Q: What does r2SCAN+rVV10 give for triclinic C13H13AgN6O4 (space group P-1)?
A: The volume per atom is 9 A^3/atom.

Q: What does r²SCAN give for monoclinic ZrPuN2Te (space group P21/m)?
A: The volume per atom is 20 A^3/atom.

Task: estimate the r²SCAN result for cubic PdNi4Ta (space group F-43m).
Answer: volume per atom 12 A^3/atom

Q: What does r2SCAN+rVV10 give for orthorhombic CdAgCs2Cl5 (space group Cmc21)?
A: The volume per atom is 31 A^3/atom.

Task: estimate the r2SCAN+U result for monoclinic Pu3ScBa4O12 (space group C2/m).
Answer: volume per atom 16 A^3/atom

Task: estimate the r2SCAN+U result for MnTa2O6 (space group P-31m).
Answer: volume per atom 12 A^3/atom
In the lab, MnTa2O6 (Pbcn) shows a volume of 11.71 Å³/atom (diffraction).

Task: estimate the r2SCAN+rVV10 result for orthorhombic PaAgFrS3 (space group Cmcm).
Answer: volume per atom 28 A^3/atom

Task: estimate the r²SCAN result for monoclinic Pu2PaSr3N6 (space group C2/m).
Answer: volume per atom 17 A^3/atom

Task: estimate the r²SCAN result for orthorhombic GaZn3Ba2 (space group Fmmm).
Answer: volume per atom 29 A^3/atom

Q: What does r2SCAN+rVV10 give for rhombohedral In6CdBr8 (space group R-3)?
A: The volume per atom is 34 A^3/atom.

Task: estimate the r²SCAN result for La4FeSn (space group Immm).
Answer: volume per atom 30 A^3/atom

Task: estimate the r2SCAN+rVV10 result for C9H5FN2O3 (space group P21/c).
Answer: volume per atom 10 A^3/atom

Task: estimate the r²SCAN result for tetragonal SnAg2Mg2 (space group P4/mbm).
Answer: volume per atom 20 A^3/atom

Q: What does r2SCAN+rVV10 give for C14H13PS (space group P21)?
A: The volume per atom is 10 A^3/atom.

Q: What does r²SCAN give for orthorhombic RhLaH4 (space group Immm)?
A: The volume per atom is 11 A^3/atom.

Task: estimate the r²SCAN result for tetragonal Au4Cu2La (space group I4/mmm).
Answer: volume per atom 19 A^3/atom